Formula, Symmetry, Theory, Result, experimental value
Dy2O3, Ia-3, vdW-DF2, heat of formation -3.92 eV atom⁻¹, formation enthalpy -1863.1 kJ/mol (298 K)
Ba2Cu3O4Cl2, I4/mmm, B3LYP, average volume per atom 20.5 Å³/atom, volume 19.10 Å³/atom (diffraction)
K2Mn(SO4)2·2H2O, P-1, DFT-LDA, average volume per atom 11.0 Å³/atom, volume 11.94 Å³/atom (diffraction)
Ti4O7, P-1, vdW-DF2, net magnetic moment μ 0.09 μ_B/atom, -